Calculated properties

compound, space group, case, theory, remark, result, measured
monoclinic GeSi2O6, C2, -, HSE, -, calculated E_gap 6.75 eV, -
tetragonal caesium sulfide, P4_2/mnm, -, PBEsol+D3(BJ), -, volume 48.4 Å³/atom, Cs2S (Pnma): volume = 39.93 Å³/atom (diffraction)
trigonal zinc silicon nitride, P3m1, -0.8% uniaxial strain along [1-100], GGA-PBEsol, -, calculated E_gap 0.71 eV, -
TaReSe4, P-6m2, at 1.5 GPa, optB88-vdW, -, density of states N(E) averaged over approximately EF ± 0.2 eV 0.773 states/eV per atom, -
trigonal Ta2WMoP4, P3m1, -, PET-OMat-S (machine-learned potential), -, lowest ω_opt(Γ) (< 0 if imaginary) 95.01 1/cm, -
orthorhombic ordered W0.75Mo0.25O3, Pmm2, -, PBE0@PBE, -, calculated minimum vertical band gap 2.612 eV, -
rhombohedral perovskite potassium niobium oxide, -, -, PBE0@PBE, -, calculated minimum vertical band gap 5.496 eV, -
Mg3ZnO4, Pm-3m, +2.4% uniaxial strain along [111], PET-MAD-S 1.6 (machine-learned potential), -, volume 9.5 Å³/atom, -
Rb2Pd3Se4, Fddd, -1% uniaxial strain along [010], GGA-PBEsol, -, largest Rb–ligand distance in the first coordination shell 4.193 Å; average lateral strain 0.356 %, -
orthorhombic HfSiCSn, Pmm2, -, MACE-MPA-0 (machine-learned potential), -, ΔHf 0.29 eV atom⁻¹, -
cubic vanadium monoselenide, Fm-3m, started as R-3m, DFT-LDA, not the ground state, net magnetization 1.35 μB/atom, -
Li2SnN2, P-3m1, -, MACE-MPA-0 (machine-learned potential), without LO-TO splitting, ω_max(Γ) 514 1/cm, -